Calculated properties

| compound | symmetry | case | theory | remark | result | observed |
|---|---|---|---|---|---|---|
| PdNiPt8 | P4/m | - | LDA+SOC | - | density of states N(E) averaged over approximately EF ± 0.2 eV 1.690 states/eV per atom; maximum spin magnetic moment on a single atom 0.411 μB; largest orbital moment magnitude on any atom 0.031 μB | - |
| PdSrF6 | Fm-3m | - | LDA | - | calculated Eg^dir 2.070 eV | - |
| In2Sr4CaBaO2 | I4/mmm | +1.12% shear strain between [001] and [100] | PBEsol | - | softest optical mode frequency at q = 0 (negative if unstable) 13.98 1/cm | - |
| ZnHgBeS3 | Imm2 | +1.5% biaxial strain in the (100) plane | PBEsol | - | mean atomic volume 19.5 Å³/atom | - |
| RhHfSi2 | Pmn2_1 | on the lattice of HfNiSi2 | HSE12s | - | calculated electronic band gap 0.00 eV | - |
| fluorite-type CoSi2 | Fm-3m | +1% biaxial strain in the (110) plane | PBEsol | - | electron-phonon coupling constant λ 0.392; mean free path le of conduction electrons at 300 K 10.36 nm | - |
| V2WN | C2/m | - | PBEsol | - | formation energy per atom -0.65 eV atom⁻¹ | - |
| zinc-blende CdSe | F-43m | - | optB86b-vdW | - | mean atomic volume 29.1 Å³/atom | CdSe (P63mc): volume 28.05 Å³/atom (diffraction) |
| BeAg2SnTe4 | I-4 | - | HISS+SOC | - | calculated electronic band gap 1.28 eV | - |
| VAg3S3Se | R3m | - | r2SCAN | doubtful | electron effective mass 3.98 m0 | - |
| Fe3Co2 | C2/m | +2.4% biaxial strain in the (001) plane, other dimensions held | HSE06 | - | calculated electronic band gap 0.00 eV | - |
| TeSe2 | R-3m | - | optPBE-vdW | doubtful: the gap is so narrow that the bands may be crossed or inverted | calculated Eg^dir 0.110 eV | - |
| CuIr3 | Cmmm | +2.4% uniaxial strain along [100] | optB88-vdW | - | mean atomic volume 14.3 Å³/atom | - |
| ZnIrTaMg | F-43m | - | HSE06 | - | C44 115.7 GPa; Voigt-Reuss-Hill Poisson ratio ν_VRH 0.329; polycrystalline longitudinal elastic wave velocity vl 4.681 km/s; transverse sound velocity vt of the polycrystalline aggregate 2.363 km/s; Debye temperature (elastic) 316.3 K | - |
| ZnGaHf | Imma | - | PET-OMat-S (machine-learned potential) | - | formation energy per atom -0.35 eV atom⁻¹ | - |
| VSr3AsO8 | R3m | - | PET-MAD-S 1.6 (machine-learned potential) | - | Debye temperature (elastic) 408.9 K | - |
| K2NaI2Br | Immm | - | vdW-DF | - | mean atomic volume 40.1 Å³/atom | - |
| CrK2H5 | P4/mmm | - | PBEsol+DMFT | not the ground state | maximum long-time d-shell magnetic moment in the paramagnetic phase 3.338 μB; largest equal-time local magnetic moment of any d shell 3.508 μB | - |
| SnGeSeTe | R3m | - | PBEsol | - | softest optical mode frequency at q = 0 (negative if unstable) 69.04 1/cm; isotropic average of the lattice thermal conductivity tensor at 300 K 2.045 W/(m K); phonon thermal conductivity κph in the plane normal to c at 300 K 2.177 W/(m K); c-axis phonon thermal conductivity κph at T = 300 K 1.780 W/(m K); mean κ_lat of the monoisotopic crystal at T = 300 K 2.072 W/(m K) | - |
| PbSi2Ge3 | Imm2 | - | PBEsol | - | softest optical mode frequency at q = 0 (negative if unstable) 44.44 1/cm; isotropic average of the lattice thermal conductivity tensor at 300 K 14.54 W/(m K); mean κ_lat of the monoisotopic crystal at T = 300 K 15.33 W/(m K) | - |
| L12 AgPt3 | - | -1.6% uniaxial strain along [001] | r2SCAN | doubtful | density of states N(E) averaged over approximately EF ± 0.2 eV 0.877 states/eV per atom | - |
| Ta5VCN5 | P3m1 | - | SevenNet-0 (machine-learned potential) | - | formation energy per atom -0.84 eV atom⁻¹ | - |
| SrMgGe | Pnma | on the lattice of SrMgSi | HSE12 | - | calculated electronic band gap 0.52 eV | - |
| WHf2Sb | P4/mmm | - | r2SCAN | - | phonon-induced electrical resistivity parallel to the basal plane at 300 K 45.37 uOhm cm; phonon-induced electrical resistivity in the c direction at 300 K 22.18 uOhm cm; electron-phonon coupling constant λ 0.550; mean free path le of conduction electrons at 300 K 3.905 nm | - |
| Al3Cu2Rh | Cmmm | - | PBEsol+DMFT | - | maximum long-time d-shell magnetic moment in the paramagnetic phase 0.039 μB; largest equal-time local magnetic moment of any d shell 1.077 μB; mass enhancement factor 1.027 | - |
| Ti2HgZnO6 | R3 | - | BLYP | - | formation energy per atom -2.36 eV atom⁻¹ | - |
| Sc3YS6 | Cm | - | LDA | doubtful | electron effective mass 0.64 m0 | - |
| CsIO3 | R3m | - | r2SCAN | - | softest optical mode frequency at q = 0 (negative if unstable) 78.45 1/cm | - |
| NbScO4 | P2/c | on the lattice of AlNbO4 | r2SCAN | without LO-TO splitting | maximum zone-center phonon frequency (no LO-TO splitting) 907 1/cm | - |
| AlGa2Cu3 | P4/mmm | - | HSE06 | - | calculated electronic band gap 0.00 eV | - |
| InScS2 | R3m | - | TASK | - | electron effective mass 0.38 m0 | - |
| BaNi2Si | R-3m | - | PBEsol | - | (ρλ)_avg over directions 10.44 10⁻¹⁶ Ω m²; ρ0λ within the basal plane 7.666 10⁻¹⁶ Ω m²; ρλ along the c-axis 37.57 10⁻¹⁶ Ω m²; Voigt-Reuss-Hill Poisson ratio ν_VRH 0.336; polycrystalline longitudinal elastic wave velocity vl 4.347 km/s; transverse sound velocity vt of the polycrystalline aggregate 2.163 km/s | - |